{"compound": "rock-salt strontium telluride", "method": "PBEsol", "crystallographic density Dx [g cm⁻³]": 4.941, "average nearest-neighbor distance ⟨dNN⟩ [Å]": 3.307, "cell parameter a [Å]": 6.614, "average of the 6 shortest interatomic distances from the Sr site [Å]": 3.307, "expt.": "density = 4.83 g/cm³ (rock-salt), a = 6.66 Å (NaCl type, 298 K)"}
{"compound": "K2IBr", "space_group": "P4/mmm, tetragonal", "method": "PBEsol", "crystallographic density Dx [g cm⁻³]": 2.994, "average nearest-neighbor distance ⟨dNN⟩ [Å]": 3.406, "average bond length from I to its 6 closest atoms [Å]": 3.406, "average bond length from Br to its 6 closest atoms [Å]": 3.406}
{"compound": "4H-silver", "system": "initialized in the P63/mmc phase", "method": "PBEsol", "crystallographic density Dx [g cm⁻³]": 10.75, "average nearest-neighbor distance ⟨dNN⟩ [Å]": 2.863, "cell parameter a [Å]": 2.872, "unit-cell parameter c [Å]": 9.335, "minimum pair distance r_min around Ag sites [Å]": 2.863, "expt.": "a = 2.886, c = 10 Å (diffraction); Ag (Fm-3m): density = 10.51 g/cm³ (hammered)"}
{"compound": "HfS2", "space_group": "P21/c", "method": "PBEsol", "crystallographic density Dx [g cm⁻³]": 6.929, "average nearest-neighbor distance ⟨dNN⟩ [Å]": 2.510, "cell parameter a [Å]": 5.976, "unit cell dimension b [Å]": 6.305, "unit-cell parameter c [Å]": 6.247, "lattice parameter β (conventional cell) [degrees]": 98.85, "expt.": "HfS2 (hexagonal, P-3m1): density = 6.03 g/cm³ (theoretical density)"}
{"compound": "NaCl-type lanthanum monoselenide", "method": "PBEsol", "crystallographic density Dx [g cm⁻³]": 6.634, "average nearest-neighbor distance ⟨dNN⟩ [Å]": 3.010, "cell parameter a [Å]": 6.020, "average of the 6 shortest interatomic distances from the Se site [Å]": 3.010, "expt.": "a = 6.06 Å (rock-salt)"}
{"compound": "L12 MgAg3", "system": "(001) in-plane biaxial strain of -1.6%", "method": "PBEsol", "crystallographic density Dx [g cm⁻³]": 8.577, "average nearest-neighbor distance ⟨dNN⟩ [Å]": 2.838, "shortest Ag–neighbor distance in the first coordination shell [Å]": 2.838, "distance from Ag to its farthest first-shell neighbor [Å]": 2.898, "relative change in the (001) interplanar spacing [%]": 2.535}
{"compound": "rock-salt yttrium arsenide", "space_group": "Fm-3m, cubic", "method": "PBEsol", "crystallographic density Dx [g cm⁻³]": 5.728, "average nearest-neighbor distance ⟨dNN⟩ [Å]": 2.874, "cell parameter a [Å]": 5.749, "average of the 6 shortest interatomic distances from the As site [Å]": 2.874, "expt.": "density = 5.59 g/cm³ (cubic), a = 5.786 Å (NaCl type)"}
{"compound": "Pb4SeS3", "space_group": "Pm-3m, cubic", "method": "PBEsol", "crystallographic density Dx [g cm⁻³]": 7.869, "average nearest-neighbor distance ⟨dNN⟩ [Å]": 2.981, "cell parameter a [Å]": 5.961, "average bond length from Se to its 6 closest atoms [Å]": 2.981, "average bond length from S to its 6 closest atoms [Å]": 2.981}
{"compound": "iron monoantimonide (FeSb)", "space_group": "P6_3/mmc, hexagonal", "method": "PBEsol", "remark": "not the ground state", "crystallographic density Dx [g cm⁻³]": 8.832, "average nearest-neighbor distance ⟨dNN⟩ [Å]": 2.534, "cell parameter a [Å]": 3.948, "unit-cell parameter c [Å]": 4.947, "average of the 8 shortest interatomic distances from the Fe site [Å]": 2.563, "expt.": "density = 8.05 g/cm³ (hexagonal, X-ray diffraction), a = 4.06 Å (hexagonal, X-ray diffraction)"}
{"compound": "discandium carbide (Sc2C)", "space_group": "R-3m, rhombohedral", "method": "PBEsol", "crystallographic density Dx [g cm⁻³]": 3.270, "average nearest-neighbor distance ⟨dNN⟩ [Å]": 2.263, "cell parameter a [Å]": 3.299, "unit-cell parameter c [Å]": 16.48, "average of the 3 shortest interatomic distances from the Sc site [Å]": 2.263, "expt.": "a = 3.337, c = 16.346 Å (295 K, powder X-ray diffraction)"}
{"compound": "rubidium silver bismuth chloride (Rb2AgBiCl6)", "space_group": "Fm-3m, cubic", "method": "r2SCAN", "crystallographic density Dx [g cm⁻³]": 3.765, "average nearest-neighbor distance ⟨dNN⟩ [Å]": 2.897, "cell parameter a [Å]": 10.73, "average of the 12 shortest interatomic distances from the Rb site [Å]": 3.794}
{"compound": "BN", "space_group": "F-43m", "system": "+2.4% uniaxial strain along [001]", "method": "PBEsol", "crystallographic density Dx [g cm⁻³]": 3.458, "average nearest-neighbor distance ⟨dNN⟩ [Å]": 1.570, "shortest B–neighbor distance in the first coordination shell [Å]": 1.570, "distance from B to its farthest first-shell neighbor [Å]": 1.570, "average transverse strain [%]": -0.412, "expt.": "unstrained BN (cubic, F-43m): density = 3.48 g/cm³ (theoretical full density)"}
{"compound": "zinc-blende MgSe", "space_group": "F-43m", "method": "PBEsol", "crystallographic density Dx [g cm⁻³]": 3.280, "average nearest-neighbor distance ⟨dNN⟩ [Å]": 2.570, "cell parameter a [Å]": 5.936, "minimum pair distance r_min around Mg sites [Å]": 2.570, "expt.": "MgSe (phase not stated): density = 4.21 g/cm³"}
{"compound": "K3BrO", "space_group": "Pm-3m", "method": "PBEsol", "crystallographic density Dx [g cm⁻³]": 2.555, "average nearest-neighbor distance ⟨dNN⟩ [Å]": 2.802, "cell parameter a [Å]": 5.175, "average of the 12 shortest interatomic distances from the Br site [Å]": 3.659}
{"compound": "TiAl", "space_group": "P-3m1", "system": "4 + 4 superlattice", "method": "PBEsol", "crystallographic density Dx [g cm⁻³]": 3.767, "average nearest-neighbor distance ⟨dNN⟩ [Å]": 2.812, "cell parameter a [Å]": 2.881, "unit-cell parameter c [Å]": 18.35, "average bond length from Ti to its 12 closest atoms [Å]": 2.850, "average bond length from Al to its 12 closest atoms [Å]": 2.865, "expt.": "TiAl (P4/mmm): density = 3.8 g/cm³ (stoichiometric binary)"}
{"compound": "sulvanite-type copper vanadium selenide", "method": "PBEsol", "crystallographic density Dx [g cm⁻³]": 5.487, "average nearest-neighbor distance ⟨dNN⟩ [Å]": 2.364, "cell parameter a [Å]": 5.526, "average of the 4 shortest interatomic distances from the V site [Å]": 2.354, "expt.": "a = 5.569 Å (powder)"}
{"compound": "SrCd3O4", "space_group": "Pm-3m, cubic", "method": "PBEsol", "crystallographic density Dx [g cm⁻³]": 7.264, "average nearest-neighbor distance ⟨dNN⟩ [Å]": 2.408, "cell parameter a [Å]": 4.817, "average bond length from Cd to its 6 closest atoms [Å]": 2.408, "average bond length from Sr to its 6 closest atoms [Å]": 2.408}
{"compound": "Sr2ZnP2", "space_group": "I4/mmm", "method": "r2SCAN", "crystallographic density Dx [g cm⁻³]": 3.384, "average nearest-neighbor distance ⟨dNN⟩ [Å]": 2.530, "cell parameter a [Å]": 4.413, "unit-cell parameter c [Å]": 15.25, "P-site bond distance averaged over the first neighbor shell [Å]": 2.187}
{"compound": "Cu", "space_group": "Fm-3m", "system": "-0.8% biaxial strain in the (001) plane", "method": "PBEsol", "crystallographic density Dx [g cm⁻³]": 9.376, "average nearest-neighbor distance ⟨dNN⟩ [Å]": 2.499, "shortest Cu–neighbor distance in the first coordination shell [Å]": 2.499, "distance from Cu to its farthest first-shell neighbor [Å]": 2.524, "relative change in the (001) interplanar spacing [%]": 1.154, "expt.": "unstrained Cu (fcc, Fm-3m): density = 8.9 g/cm³"}
{"compound": "HfZr2C3", "space_group": "I4/mmm", "method": "PBEsol", "crystallographic density Dx [g cm⁻³]": 8.745, "average nearest-neighbor distance ⟨dNN⟩ [Å]": 2.314, "cell parameter a [Å]": 3.288, "unit-cell parameter c [Å]": 13.95, "average of the 6 shortest interatomic distances from the Zr site [Å]": 2.327}
{"compound": "LuNi2 Laves phase", "space_group": "Fd-3m", "method": "PBEsol", "crystallographic density Dx [g cm⁻³]": 11.49, "average nearest-neighbor distance ⟨dNN⟩ [Å]": 2.604, "cell parameter a [Å]": 6.965, "average of the 16 shortest interatomic distances from the Lu site [Å]": 2.920, "expt.": "a = 7.083 Å (C15 Cu2Mg type)"}
{"compound": "Sr3CaS4", "space_group": "Pm-3m, cubic", "method": "PBEsol", "crystallographic density Dx [g cm⁻³]": 3.482, "average nearest-neighbor distance ⟨dNN⟩ [Å]": 2.951, "cell parameter a [Å]": 5.903, "average bond length from Ca to its 6 closest atoms [Å]": 2.951, "average bond length from Sr to its 6 closest atoms [Å]": 2.951}
{"compound": "GaB2As2Sb", "space_group": "I-4m2, tetragonal", "method": "PBEsol", "crystallographic density Dx [g cm⁻³]": 5.606, "average nearest-neighbor distance ⟨dNN⟩ [Å]": 2.213, "cell parameter a [Å]": 3.675, "unit-cell parameter c [Å]": 15.92, "average of the 4 shortest interatomic distances from the B site [Å]": 2.210}
{"compound": "W5Nb3", "space_group": "R32, rhombohedral", "method": "PBEsol", "crystallographic density Dx [g cm⁻³]": 14.99, "average nearest-neighbor distance ⟨dNN⟩ [Å]": 2.620, "cell parameter a [Å]": 7.216, "unit-cell parameter c [Å]": 8.830, "average of the 14 shortest interatomic distances from the Nb site [Å]": 2.965}